Formula	Symmetry	System	Method	Theoretical band gap [eV]	measured
Y2OSeF2	R-3m	-	MVS	3.3	-
Cu2BeGeTe4	I-42m	lattice fixed to that of BeCu2SiTe4	LDA	0.0	-
defect stannite ZnGa2Se4	I-42m	-	GGA-PBEsol	1.1	band gap = 2.44 eV (defective stannite, single crystal, 0 K, temperature-dependent optical absorption)
SnVTa	Imma	-	rVV10	0.0	-
Pt2SrBaGe6	Amm2	-	HSE	0.0	-
orthorhombic NiGe	Pnma	-2% uniaxial strain parallel to [001]	HSEsol	0.0	-
V2ScYO8	I-4	-	HSE	4.1	-
rhombohedral Al4C3	R-3m	+2% biaxial strain parallel to (10-10)	HSE	1.9	unstrained Al4C3 (R-3m): band gap = 2.0 eV (approximate value)